- alpha-GeSe (Pnma), sheet, 1 layer: PBEsol ionisation energy 4.55 eV [lab value: GeSe (orthorhombic layered, Pnma): ionisation energy 5.48 eV (XPS)]
- arsenic(III) telluride, free-standing 2D crystal: PBEsol ionisation energy 4.48 eV
- scandium(III) oxide(100) surface (C2/m), 16.9 Å film: r²SCAN ionisation energy 6.84 eV
- orthorhombic silver(I) selenide(100) surface, 6.7 Å film: PBEsol ionisation energy 5.17 eV
- Ge2SSe (P21/m), sheet, 2 layers: rev-vdW-DF2 ionisation energy 4.84 eV [lab value: Ge2SSe (alloy, Pnma): ionisation energy 5.6 eV (XPS)]
- rock-salt lead(II) selenide(110) surface (Fm-3m), 17.4 Å film: HSE06@PBE ionisation energy 4.76 eV
- KSbS2(001) surface (C2/c), 8.8 Å film: LDA ionisation energy 4.72 eV
- germanium(II) bromide, free-standing 2D crystal: PBEsol ionisation energy 6.37 eV
- Sb2Te3 (R-3m), sheet, 2 layers: LDA ionisation energy 4.93 eV
- BAlP2(11-20) surface (R3m), 3.5 Å film: PBE ionisation energy 5.71 eV
- SnZrS4 (P2/m), free-standing 2D crystal, 2 layers: rVV10 ionisation energy 6.74 eV
- corundum-type indium sesquioxide(0001) surface, 9.7 Å film: PBE ionisation energy 6.52 eV [lab value: In2O3 (Ia-3): ionisation energy 8.15 eV]